DFT results

La3GaO6 (Cmc21)
functional: DFT-r2SCAN
optical permittivity ε_opt: 4.02
minimum optical phonon frequency at q = 0: 65 cm⁻¹
ω_max(Γ) with LO–TO splitting: 644 cm⁻¹
average frequency of the IR-active modes: 194 cm⁻¹

Ca4Nb6O19 (I23)
functional: the Bethe-Salpeter equation (on r2SCAN's bands)
Eb^BSE (lowest singlet exciton): 0.387 eV
singlet–triplet energy gap ΔEST: 22.8 meV
offset above S1 of the lowest singlet exciton that is not optically dark: 174 meV
energy offset ΔE of the lowest optically bright exciton from the lowest singlet state: 174 meV

tetragonal Pd4Se (P-421c, no. 114)
functional: r2SCAN, from the Fermi surface
⟨ħω_p⟩: 2.60 eV

rhombohedral ordered Mg0.8Zn0.2Te (R3m, no. 160)
functional: DFT-HSE06
calculated bandgap energy: 2.56 eV

tetragonal ScFe4Al8 (I4/mmm, no. 139)
functional: DFT-r2SCAN
K0: 123 GPa

double perovskite Ba2InTaO6
functional: DFT-r2SCAN
clamped-ion permittivity ε∞ computed with the r2SCAN functional: 4.34

tetragonal Cu2MgSnTe4 (I-42m, no. 121)
functional: DFT-HSE06
lattice contribution to the a-axis thermal conductivity at 300 K (HSE06 + BTE): 5.79 W/m·K
lattice thermal conductivity along the b axis at 300 K from the Boltzmann transport equation with HSE06: 5.79 W/m·K
κL,c (300 K, BTE, HSE06): 5.02 W/m·K
phonon mean free path at 50% cumulative lattice thermal conductivity at 300 K (BTE, HSE06): 112.4 nm
mean phonon thermal conductivity κph at 300 K for isotopically pure material (Boltzmann transport, HSE06): 5.63 W/m·K
4ph share of the total scattering rate of heat-carrying phonons at 300 K (HSE06 phonon BTE): 18.4 %

cubic Ag2Mg2F7 (Fd-3m, no. 227)
functional: DFT-r2SCAN
calculated bandgap energy: 0.00 eV

tetragonal YAgBi2 (P4/nmm, no. 129)
functional: DFT-r2SCAN
unscreened plasma frequency ωp from the r²SCAN functional: 4.67 eV
line resistivity at 8 nm linewidth and 300 K (square cross-section, r2SCAN): 43.0 micro-ohm cm
phonon-limited resistivity at 77 K from the Ziman formula (r2SCAN): 4.81 micro-ohm cm
Drude mean free time of electrons at 300 K from the r2SCAN functional: 9.9 fs
phonon-limited (1/ρ)(dρ/dT) at T = 300 K from r2SCAN: 0.343 % per K
ρ_max/ρ_min over crystal directions in r2SCAN: 3.58

monoclinic AuGaTeSe (Cc, no. 9)
functional: phonons at Γ and the response to a field (r2SCAN+rVV10)
static dielectric constant εs (AMSET input): 11.6
effective polar phonon energy: 22 meV

trigonal Fe5Si (P-3m1, no. 164), (11-20) slab
functional: DFT-r2SCAN
WF: 4.76 eV

chalcopyrite CuAlS2 (I-42d, no. 122)
functional: QSGW with the vertex
vertex-corrected QSGW band gap: 3.46 eV
minimum direct band gap from QSGW with vertex corrections: 3.46 eV
lab value: band gap = 3.5 eV (chalcopyrite), band gap = 3.5 eV (optical absorption and thermoreflectance)

orthorhombic HfTa3Si2 (Fmm2, no. 42)
functional: anisotropic Eliashberg theory in r2SCAN
Tc within anisotropic Migdal-Eliashberg theory at the r2SCAN level: 0.6 K

orthorhombic Nd2Co2Al (Immm, no. 71)
functional: DFT-PBEsol
K0: 91 GPa

orthorhombic Rb2Zn3SiP4 (Ibam, no. 72)
functional: r2SCAN+rVV10
ΔHf: -0.50 eV/atom

tetragonal Cu2ZnSiTe4 (I-4, no. 82), (1 1 0) slab
functional: r2SCAN+rVV10
γ_surf: 0.63 J/m2

orthorhombic Sr3Ag2O5 (Immm, no. 71)
functional: DFT-HSE06
ΔHf: -1.68 eV/atom

rhombohedral LaIr3 (R-3m, no. 166)
functional: optB86b-vdW
theoretical density: 16.09 g cm⁻³
energy relative to the most stable decomposition products: 26 meV atom⁻¹
DOS at the Fermi level: 0.94 per eV per atom

tetragonal NiZnAl4 (I41/amd, no. 141)
functional: DFT-r2SCAN
product λ⟨ω²⟩ of EPC constant and mean square phonon frequency in r2SCAN, with any SOC correction: 271 meV²
ω_log (r2SCAN, with any SOC correction): 24.6 meV

triclinic Ba2As2O7 (P-1, no. 2)
functional: a learned potential, harmonic, on a structure that the potential relaxed and DFT didn't
frequency of the softest zone-centre optic mode with a machine-learning interatomic potential (negative when imaginary): 32 cm⁻¹
ω_max(Γ) (MLIP, no LO-TO splitting): 927 cm⁻¹
MLIP-predicted frequency of the softest cell-doubling mode (negative for an unstable mode): 22 cm⁻¹
wavenumber of the largest imaginary mode from a machine-learned force field (written as negative, 0 if absent): 0 cm⁻¹
maximum phonon frequency (machine-learning potential): 952 cm⁻¹
average vibrational frequency calculated with a machine-learned force field: 363 cm⁻¹

tetragonal Pd7InAs2 (I4/mmm, no. 139), (1 1 8) slab
functional: r2SCAN+rVV10
γ_surf: 1.40 J/m2

monoclinic NaSbI4 (C2/m, no. 12)
functional: DFT-HSE06
calculated lowest direct bandgap: 2.17 eV

orthorhombic InSe (Pnnm, no. 58)
functional: G0W0@r2SCAN (with r2SCAN's spin-orbit coupling added)
calculated spin-orbit-corrected G0W0 minimum direct gap: 1.92 eV
calculated G0W0+SOC direct–fundamental gap difference: 0.58 eV

HfZr (P-6m2), spin-orbit: if heavy
functional: the Boltzmann equation for a metal (r2SCAN, scaled by Ziman's formula, with PBEsol's spin-orbit correction)
phonon-limited resistivity at 77 K from the Ziman formula (r2SCAN, including any spin-orbit correction): 7.36 micro-ohm cm